Calculated properties

According to TPSS, the point defect P_{Sb} in gold antimonide Au5Sb (space group R32, No. 155) (substituted fraction x = 1/4) (remark: doubtful: it includes the strain energy of another functional's geometry) has a substitution energy of 0.95 eV.
At the PBE level, B2 CoFe (space group Pm-3m, No. 221) shows a magnetic moment of 2.28 μB/atom. When it is measured, the saturation moment per atom is 2.35 μB (CuZn type, 0 K, ordered state).
According to PBEsol, the (100) surface plane of yttrium scandium indium nitride YSc2In3N6 (space group C2/m, No. 12) (14.7 Å thick) has a surface energy of 2.20 J/m2.
At the rev-vdW-DF2 level, PbZrSe3 (space group Cm) shows a lattice constant a of 6.696 Å, a lattice constant b of 3.868 Å, a lattice constant c of 10.72 Å, a density of 6.546 g/cm³, a mean distance to the nearest neighbour of 2.742 Å and a mean distance from Se to its 3 nearest neighbours of 2.743 Å.
According to PET-OMat-S (machine-learned potential), the point defect Sb_{Bi} (site 6 of 8) in ordered Bi2Te0.25Se0.75 (space group P3m1, No. 156) (substituted fraction x = 1/32) (remark: doubtful: it includes the strain energy of another functional's geometry) has a substitution energy of -0.07 eV.
According to r²SCAN, the (0001) surface plane of hexagonal BiNa3 (space group P63/mmc, No. 194) (14.4 Å thick) has a calculated smallest direct gap of 0.473 eV. Experimentally, BiNa3 (bilayer (two triple layers), (001) oriented, P63/mmc) has a band gap of 0.41 eV (few layers, film, 2 layers, 5 K, scanning tunnelling spectroscopy).
According to rev-vdW-DF2, a (110) film of SnPbS2 (about 12 Å thick ({100} on the underlying cubic axes), with Mg for the outermost Pb) has an ionization potential of 4.44 eV.
According to r²SCAN, the point defect Zn_{Si} in Mo5B2Si (space group Fmmm, No. 69) (substituted fraction x = 1/4) has a density of states within about 0.4 eV of the Fermi level of 0.556 states/eV per atom.